Formula; Space group; Case; Theory; Remark; Result; experimental value
GaAl2Sb3; P3m1; -; DFT-PBEsol; -; "lattice constant a 4.350 Å; lattice constant c 10.65 Å; density 4.653 g/cm³; mean distance to the nearest neighbour 2.659 Å"; -
B2Mn; #191; ε_biax = -3.6% in the (11-20) plane; DFT-PBE; not the ground state; "lattice constant a 2.917 Å; lattice constant c 2.827 Å; density 5.945 g/cm³; mean distance to the nearest neighbour 1.844 Å; shortest distance from Mn to its first shell of neighbours 2.173 Å; longest distance from Mn to its first shell of neighbours 2.238 Å"; unstrained B2Mn (hexagonal, P6/mmm): a = 3.009, c = 3.037 Å, density = 5.3 g/cm³ (298 K)
Hf2O8TiV; #8; ε_biax = +2% in the (100) plane; DFT-r2SCAN; -; "lattice constant a 12.39 Å; lattice constant b 3.944 Å; lattice constant c 6.857 Å; density 6.059 g/cm³; mean distance to the nearest neighbour 1.898 Å; shortest distance from V to its first shell of neighbours 1.743 Å"; -
TiIr2NbO8; Cmmm; at 4 GPa; DFT-r2SCAN; -; "lattice constant a 6.467 Å; lattice constant b 6.485 Å; lattice constant c 6.213 Å; density 8.325 g/cm³; mean distance to the nearest neighbour 1.979 Å; shortest distance from Ti to its first shell of neighbours 1.953 Å"; -
Ag9InSn2; #187; -; DFT-PBE; -; "lattice constant a 3.097 Å; lattice constant c 28.81 Å; density 9.180 g/cm³; mean distance to the nearest neighbour 2.947 Å; shortest distance from Ag to its first shell of neighbours 2.906 Å; longest distance from Ag to its first shell of neighbours 3.119 Å"; -
ZnSiO3; Imm2; +2% biaxial strain in the (010) plane; DFT-PBEsol; -; "lattice constant a 2.806 Å; lattice constant b 10.72 Å; lattice constant c 5.985 Å; density 5.218 g/cm³; mean distance to the nearest neighbour 1.849 Å; shortest distance from O to its first shell of neighbours 1.794 Å"; unstrained ZnSiO3 (ilmenite, R-3): density = 5.253 g/cm³ (X-ray density, powder X-ray diffraction)
ordered Sn0.25Ge0.75; #156; uniaxially strained by -1.2% along [0001]; DFT-PBEsol; -; "lattice constant a 4.179 Å; lattice constant c 13.50 Å; density 5.475 g/cm³; mean distance to the nearest neighbour 2.515 Å; shortest distance from Ge to its first shell of neighbours 2.450 Å; longest distance from Ge to its first shell of neighbours 2.643 Å"; -
Sr3Hf3Al16; C2/m; -1% biaxial strain in the (001) plane; DFT-PBE; -; "lattice constant a 27.58 Å; lattice constant b 4.446 Å; lattice constant c 7.400 Å; density 4.522 g/cm³; mean distance to the nearest neighbour 2.717 Å; shortest distance from Al to its first shell of neighbours 2.527 Å"; -
Mo3S3Te5W; #6; ε_biax = +1.6% in the (001) plane; rev-vdW-DF2; -; "lattice constant a 5.923 Å; lattice constant b 3.447 Å; lattice constant c 13.83 Å; density 7.095 g/cm³; mean distance to the nearest neighbour 2.552 Å; shortest distance from Mo to its first shell of neighbours 2.430 Å"; -
ordered Mg0.25Zn0.75S; #215; ε_biax = -0.5% in the (111) plane; DFT-PBE; -; "lattice constant a 5.496 Å; density 3.489 g/cm³; mean distance to the nearest neighbour 2.370 Å; shortest distance from Zn to its first shell of neighbours 2.360 Å; longest distance from Zn to its first shell of neighbours 2.366 Å; strain normal to the (111) plane 0.337 %"; -
Cu3GaIn2Se6; #115; ε_biax = +0.5% in the (001) plane; DFT-PBEsol; -; "lattice constant a 4.063 Å; lattice constant c 16.96 Å; density 5.714 g/cm³; mean distance to the nearest neighbour 2.435 Å; shortest distance from Se to its first shell of neighbours 2.388 Å; longest distance from Se to its first shell of neighbours 2.612 Å"; -
PtSiW; #189; under 3 GPa; DFT-PBEsol; -; "lattice constant a 6.744 Å; lattice constant c 3.295 Å; density 15.62 g/cm³; mean distance to the nearest neighbour 2.524 Å; mean distance from the W site to its 4 nearest neighbours 2.471 Å"; -
Al2BGa3N6; #8; -; DFT-PBEsol; -; "lattice constant a 11.23 Å; lattice constant b 3.055 Å; lattice constant c 7.329 Å; density 4.906 g/cm³; mean distance to the nearest neighbour 1.796 Å; β of the conventional cell 105.4 °"; -
ReSSe; #164; ε_biax = +3% in the (0001) plane; r2SCAN+D3(BJ); -; "lattice constant a 3.312 Å; lattice constant c 12.20 Å; density 8.517 g/cm³; mean distance to the nearest neighbour 2.426 Å; shortest distance from S to its first shell of neighbours 2.374 Å; longest distance from S to its first shell of neighbours 2.374 Å"; -
HfO8Ti2Zr; #115; ε_biax = -1.6% in the (110) plane; DFT-PBEsol; -; "lattice constant a 3.889 Å; lattice constant c 9.926 Å; density 5.462 g/cm³; mean distance to the nearest neighbour 1.970 Å; shortest distance from Ti to its first shell of neighbours 1.953 Å; longest distance from Ti to its first shell of neighbours 1.975 Å"; -
GeO8SiSn2; #6; -; DFT-PBE; -; "lattice constant a 4.554 Å; lattice constant b 3.041 Å; lattice constant c 9.264 Å; density 6.033 g/cm³; mean distance to the nearest neighbour 1.918 Å; β of the conventional cell 90.52 °"; -
CHf4N3; #65; uniaxially strained by -3% along [100]; DFT-PBEsol; -; "lattice constant a 6.201 Å; lattice constant b 9.060 Å; lattice constant c 3.237 Å; density 14.02 g/cm³; mean distance to the nearest neighbour 2.240 Å; shortest distance from Hf to its first shell of neighbours 2.235 Å"; -
NbO5Ta; #11; ε_biax = +3% in the (001) plane; DFT-PBE; -; "lattice constant a 3.988 Å; lattice constant b 7.986 Å; lattice constant c 6.752 Å; density 5.713 g/cm³; mean distance to the nearest neighbour 1.964 Å; shortest distance from Nb to its first shell of neighbours 1.879 Å"; -
Bi3Sr4; #220; uniaxially strained by +1.2% along [111]; DFT-PBEsol; -; "lattice constant a 10.05 Å; density 6.389 g/cm³; mean distance to the nearest neighbour 3.366 Å; shortest distance from Sr to its first shell of neighbours 3.365 Å; longest distance from Sr to its first shell of neighbours 3.851 Å; mean transverse strain -0.406 %"; unstrained Bi3Sr4 (I-43d): a = 10.101 Å (single crystal, single-crystal X-ray diffraction)
C4Mo3Ti; #12; -; DFT-PBEsol; -; "lattice constant a 10.18 Å; lattice constant b 3.034 Å; lattice constant c 5.284 Å; density 7.939 g/cm³; mean distance to the nearest neighbour 2.138 Å; β of the conventional cell 100.4 °"; -
AlGaN5Sc3; #44; -; DFT-PBE; -; "lattice constant a 3.091 Å; lattice constant b 4.459 Å; lattice constant c 15.34 Å; density 4.737 g/cm³; mean distance to the nearest neighbour 2.146 Å; shortest distance from Ga to its first shell of neighbours 2.099 Å"; -
Al4CoNi2Pt; #139; -; DFT-PBE; -; "lattice constant a 5.934 Å; lattice constant c 5.809 Å; density 7.782 g/cm³; mean distance to the nearest neighbour 2.552 Å; shortest distance from Co to its first shell of neighbours 2.552 Å; longest distance from Co to its first shell of neighbours 2.552 Å"; -
lanarkite (O5Pb2S); -; -; DFT-r2SCAN; -; "lattice constant a 13.78 Å; lattice constant b 5.700 Å; lattice constant c 7.071 Å; density 6.973 g/cm³; mean distance to the nearest neighbour 1.789 Å; β of the conventional cell 115.4 °"; a = 13.769, b = 5.698, c = 7.079 Å (X-ray diffraction, on the paper's own axes), density = 6.92 g/cm³ (298 K)
HfZrO4; R-3m; -; DFT-PBEsol; -; "lattice constant a 3.566 Å; lattice constant c 17.47 Å; density 8.639 g/cm³; mean distance to the nearest neighbour 2.176 Å"; -
LaZn2; Imma; at 6 GPa; DFT-r2SCAN; -; "lattice constant a 4.559 Å; lattice constant b 7.644 Å; lattice constant c 6.801 Å; density 7.557 g/cm³; mean distance to the nearest neighbour 2.681 Å; shortest distance from Zn to its first shell of neighbours 2.480 Å"; LaZn2 (Imma): a = 4.689, b = 7.638, c = 7.593 Å (diffraction, on the paper's own axes)
LaBrCl2; Pm; +1.5% uniaxial strain along [100]; DFT-PBEsol; -; "lattice constant a 7.613 Å; lattice constant b 4.335 Å; lattice constant c 7.608 Å; density 4.389 g/cm³; mean distance to the nearest neighbour 2.950 Å; shortest distance from La to its first shell of neighbours 2.900 Å"; -
1T-Se2Sn; -; ε_biax = +1% in the (0001) plane; PBE+D3(BJ); -; "lattice constant a 3.873 Å; lattice constant c 5.928 Å; density 5.966 g/cm³; mean distance to the nearest neighbour 2.737 Å; shortest distance from Se to its first shell of neighbours 2.737 Å; longest distance from Se to its first shell of neighbours 2.737 Å"; "unstrained Se2Sn (P-3m1): a = 3.811, c = 6.137 Å (powder X-ray diffraction); unstrained Se2Sn (trigonal, P-3m1): density = 6.01 g/cm³"
ordered Mg0.75Zn0.25O; #123; -; DFT-PBEsol; -; "lattice constant a 2.991 Å; lattice constant c 8.449 Å; density 4.443 g/cm³; mean distance to the nearest neighbour 2.103 Å; shortest distance from Zn to another atom 2.115 Å"; -
F3Lu; #164; ε_biax = +2.4% in the (0001) plane; DFT-PBE; -; "lattice constant a 3.966 Å; density 6.672 g/cm³; mean distance to the nearest neighbour 2.221 Å; longest distance from F to its first shell of neighbours 2.415 Å; strain normal to the (0001) plane -0.305 %"; unstrained F3Lu (orthorhombic, Pnma): density = 8.3 g/cm³ (298 K)
HIV; #194; under 4 GPa; DFT-PBE; -; "lattice constant a 4.654 Å; lattice constant c 6.932 Å; density 4.569 g/cm³; mean distance to the nearest neighbour 2.051 Å; shortest distance from V to its first shell of neighbours 1.733 Å; longest distance from V to its first shell of neighbours 1.733 Å"; -
CoMnNi3Pt3; #115; -; DFT (LDA); -; "lattice constant a 3.621 Å; lattice constant c 7.366 Å; density 15.05 g/cm³; mean distance to the nearest neighbour 2.542 Å"; -
AgInO6Si2; #121; under 4 GPa; DFT-PBE; -; "lattice constant a 5.064 Å; lattice constant c 7.302 Å; density 6.647 g/cm³; mean distance to the nearest neighbour 1.925 Å; shortest distance from Si to its first shell of neighbours 1.825 Å; longest distance from Si to its first shell of neighbours 1.839 Å"; -